| Formula | Symmetry | Functional | Volume [Å³/atom] | experiment |
|---|---|---|---|---|
| C4H12AgNSe5 | Cc | r2SCAN+rVV10 | 13.5 | - |
| Sr-Ca compound Sr5Ca | Cmmm | r²SCAN | 54.3 | - |
| Mg-Co compound MgCo8 | I4/mmm | r²SCAN | 11.4 | - |
| C-type AlP3O9 | Cc | r²SCAN | 11.5 | volume 11.39 Å³/atom (diffraction) |
| C10H10HgI2N4 | P-1 | r2SCAN+rVV10 | 12.9 | - |
| Zr-Fe-Co compound ZrFeCo4 | F-43m | r²SCAN | 12.7 | - |
| barium ytterbium zinc oxide Ba5Yb8Zn4O21 | I4/m | r²SCAN | 13.8 | volume 13.84 Å³/atom (diffraction) |
| hafnium manganese antimonide Hf5MnSb2 | I4/mcm | r²SCAN | 20.7 | - |
| C16H16N2O2Pd | P21/c | r2SCAN+rVV10 | 8.9 | - |
| Ni-Pt-Ag compound NiPt4Ag | P4/mmm | r²SCAN | 14.8 | - |
| Sr-Zn-Al compound SrZn2Al3 | P6/mmm | r²SCAN | 19.6 | - |
| C6H4AgNO2 | P21/c | r2SCAN+rVV10 | 10.0 | volume 10.17 Å³/atom (110 K, diffraction) |
| Sc5CAs2 | Pbam | r²SCAN | 18.1 | - |
| Ba-Ca-Rh compound BaCa4Rh | C2/c | r²SCAN | 39.5 | - |
| KLiSnSe2 | C2/m | r2SCAN+rVV10 | 28.3 | - |
| barium zirconium nitride BaZr4N6 | Cmcm | r²SCAN | 13.9 | - |
| uranium plutonium phosphide UPu5P6 | C2/m | r²SCAN | 23.6 | - |
| CeCo2Ga8 | Pbam | r²SCAN | 16.0 | - |
| RbNaRuO3 | C2/c | r²SCAN | 15.0 | - |
| copper chromium selenide Cu3Cr9Se16 | R3m | r²SCAN | 20.3 | - |
| barium hafnium vanadium oxide Ba3HfV2O9 | C2 | r2SCAN+U | 13.2 | - |
| Ta-Ga-Al compound TaGa2Al | I-4m2 | r²SCAN | 15.5 | - |
| LaAt4 | P-1 | r2SCAN+rVV10 | 46.0 | - |
| cesium lanthanum silver sulfide CsLa2AgS4 | Cmcm | r2SCAN+rVV10 | 28.1 | - |
| scandium niobium sulfide ScNb4S8 | P63/mmc | r²SCAN | 19.4 | - |
| La-Au-Al compound LaAu6Al3 | P1 | r²SCAN | 19.6 | - |
| zirconium palladium bismuth antimonide Zr3Pd4Bi2Sb2 | I-42m | r²SCAN | 23.6 | - |
| Ca-Rh-Bi compound Ca2Rh2Bi | C2/c | r²SCAN | 22.7 | - |
| Sr-Mg-Bi compound Sr2Mg3Bi4 | Cmce | r2SCAN+rVV10 | 29.4 | - |
| L11 PdAg | R-3m | r²SCAN | 15.9 | - |
| Rb2BiWO4(PO4) | Ibca | r²SCAN | 17.6 | - |
| InGa2MoO6 | C2/c | r2SCAN+U | 12.1 | - |